First-principles data

* TiCu2Ga in P4/mmm: PBEsol E_f -0.18 eV per atom
* CdPb3SeTe3 in R3m: SevenNet-l3i5 (machine-learned potential) Voigt–Reuss–Hill shear modulus 16.11 GPa, E_VRH 42.77 GPa, elastic stiffness c11 61.29 GPa, elastic stiffness c12 31.67 GPa, elastic stiffness c13 31.75 GPa, elastic stiffness c33 58.00 GPa
* Al2Se5 in C2/m: rVV10 E_f -0.57 eV per atom
* GaBr2I in P6_3/mmc, (11-20) biaxial strain, ε∥ = -1.5%, ε⊥ = 0: HISS calculated min. direct gap 2.294 eV
* rock salt titanium carbide in Fm-3m: PET-OMAD-S (machine-learned potential) volume 9.9 Å³/atom [experiment: volume = 10.13 Å³/atom (diffraction)]
* TiNi2 in Fd-3m, +1.6% strain applied along the [001] axis: LDA electronic DOS in a window of about ±0.2 eV centered on the Fermi energy 1.333 states/eV per atom, ΔE vs. the undeformed cell 2.094 meV per atom, uniaxial stress (tension positive) 3.322 GPa
* YAgSn2S4 in P2/m: PBEsol volume 22.2 Å³/atom
* Au2N2C2SO in Pm: rVV10 calculated min. direct gap 1.757 eV
* Mo3SnS7Te in P3m1, +1% [1-100] uniaxial strain, lateral dimensions fixed: PBEsol electronic DOS in a window of about ±0.4 eV centered on the Fermi energy 0.104 states/eV per atom
* RuPSe in P21/c, at 6 GPa: r2SCAN calculated min. direct gap 1.021 eV
* Hg3MoN4 in Pmn2_1: HSE06 calculated bandgap 1.24 eV
* Sc6N3S2O in C2/m: PBEsol volume 13.0 Å³/atom
* copper metasilicate (CuSiO3) in Pmma, (001) biaxial strain, ε∥ = +1%, ε⊥ = 0: SevenNet-0+D3(BJ) (machine-learned potential) (remark: not the ground state) lowest zone-center optical phonon frequency (negative if imaginary) 50.73 cm^-1
* Hf2In2N in R-3m: r2SCAN+D3(BJ)-ATM E_f -0.92 eV per atom
* CdHgS2 in P3m1: r2SCAN lowest zone-center optical phonon frequency (negative if imaginary) 21.57 cm^-1
* FrNa2AsS4 in I-42m, (100)-plane biaxial strain: +0.75%: PET-MAD-S 1.6 (machine-learned potential) ΔE vs. the undeformed cell 0.325 meV per atom, direction-averaged in-plane stress σip (positive for tension) 0.227 GPa
* Mn3Pt in Pm-3m: r2SCAN magnetization M 2.67 Bohr magnetons per atom
* Y2CuZnAs2O2 in P-4m2, (110)-plane biaxial strain: +2.4%: r2SCAN cell length a 3.882 Å, unit-cell edge length c 9.218 Å, ρ_calc 5.846 g/cm³, avg. NN distance rNN 2.378 Å, distance from arsenic to the closest atom in its first coordination shell 2.517 Å, longest As–neighbour distance in the first coordination sphere 2.517 Å
* macedonite (PTO), -3.6% strain applied along the [100] axis: MS-B86bl ΔE vs. the undeformed cell 6.687 meV per atom, uniaxial stress (tension positive) -4.269 GPa
* Na2NiZnO4 in P2/m, +2.4% strain applied along the [100] axis: PET-MAD-S 1.6 (machine-learned potential) volume 10.1 Å³/atom
* ordered Sr0.5Ca0.5AuAl in P-3m1: HSE06 electronic DOS in a window of about ±0.2 eV centered on the Fermi energy 0.489 states/eV per atom
* C11b Cr2Al in I4/mmm, +2% strain applied along the [100] axis: PBEsol volume 12.3 Å³/atom
* KAgH2 in C2/m: PET-OMAD-S (machine-learned potential) E_f -0.09 eV per atom
* V7Ge in Pm-3: rVV10 electronic DOS in a window of about ±0.2 eV centered on the Fermi energy 1.004 states/eV per atom